First-principles data

MgZnLa4N4 [Cmmm] / WC / formation energy from the elements: -1.28 eV/atom
Sr4H5F3 [P-43m] / DFT (LDA) / formation energy from the elements: -1.99 eV/atom
Na3ReO4 [I-42m] / DFT-PBEsol / formation energy from the elements: -1.62 eV/atom
LuZnGa2 [P4/mmm] / DFT-PBEsol / formation energy from the elements: -0.48 eV/atom
W2CuCS2 [P3m1] / hybrid DFT (HSE06) / formation energy from the elements: -0.18 eV/atom
La2Pd3NiAl2 [P3m1] / OFR2 (remark: doubtful: it includes the strain energy of another functional's geometry) / formation energy from the elements: -0.77 eV/atom
Zn3MoN4 [I-42m] / DFT-PBEsol / formation energy from the elements: -0.26 eV/atom
Zr3Cd3Cu2 [P-62m] / DFT-PBEsol / formation energy from the elements: -0.13 eV/atom
CaBr2Cl2 [P-1] / rVV10 (remark: doubtful: it includes the strain energy of another functional's geometry) / formation energy from the elements: -1.60 eV/atom
Sc5C [R-3m] / DFT-PBEsol / formation energy from the elements: -0.21 eV/atom
Hg5S2Se3 [R3m] / rev-vdW-DF2 / formation energy from the elements: -0.17 eV/atom
LaHgS2 [Pmma] / DFT-PBEsol / formation energy from the elements: -1.11 eV/atom
ZnInAsTe [R3m] / DFT-PBEsol / formation energy from the elements: -0.28 eV/atom
Ga4NP2As [R3m] / DFT (LDA) / formation energy from the elements: -0.29 eV/atom
Ca2HfTiSb4 [P2/m] / DFT (r2SCAN) / formation energy from the elements: -0.85 eV/atom
LaRu2GeP [I4mm] / TM / formation energy from the elements: -0.94 eV/atom
CaRhSi5 [P4/mmm] / DFT (r2SCAN) / formation energy from the elements: -0.09 eV/atom
Ti5MoAl2C4 [P-3m1] / DFT-PBEsol / formation energy from the elements: -0.74 eV/atom
TiIrSi [P-62m] / MACE-MPA-0 (machine-learned potential) / formation energy from the elements: -0.95 eV/atom
Zr2HgI2Br2 [C2/m] / DFT (r2SCAN) / formation energy from the elements: -1.18 eV/atom
Ba2PdGe [Amm2] / SCAN+rVV10 (remark: doubtful: it includes the strain energy of another functional's geometry) / formation energy from the elements: -0.67 eV/atom
Sc2TaNbO8 [C2] / DFT-PBEsol / formation energy from the elements: -3.17 eV/atom
LaPtSbO6 [P312] / DFT-PBEsol / formation energy from the elements: -1.83 eV/atom
LaCo2PtAl2 [Cccm] / DFT-PBEsol / formation energy from the elements: -0.60 eV/atom
In2GaP2As [C2] / PET-OMAD-S+D3(BJ) (machine-learned potential) / formation energy from the elements: -0.20 eV/atom
BaMgZn2Ga2 [P-3m1] / PBEsol+D3(BJ) / formation energy from the elements: -0.33 eV/atom
O3-lithium cobalt dioxide / DFT-PBEsol / formation energy from the elements: -1.55 eV/atom [experimental value: formation enthalpy -678.1 kJ/mol (powder, 298 K, high-temperature oxide melt drop solution calorimetry)]
Sc2SnSb [R-3m] / DFT (r2SCAN) / formation energy from the elements: -0.80 eV/atom
PbSn5S6 [C2/m] / hybrid DFT (HSE06) / formation energy from the elements: -0.36 eV/atom
HfZrSnS6 [Cm] / rVV10 / formation energy from the elements: -1.27 eV/atom
Ti2Pt2PbSi [R3m] / PET-OMat-S (machine-learned potential) / formation energy from the elements: -0.70 eV/atom
SrLaZn2Sb2 [P-3m1] / DFT-PBEsol / formation energy from the elements: -0.69 eV/atom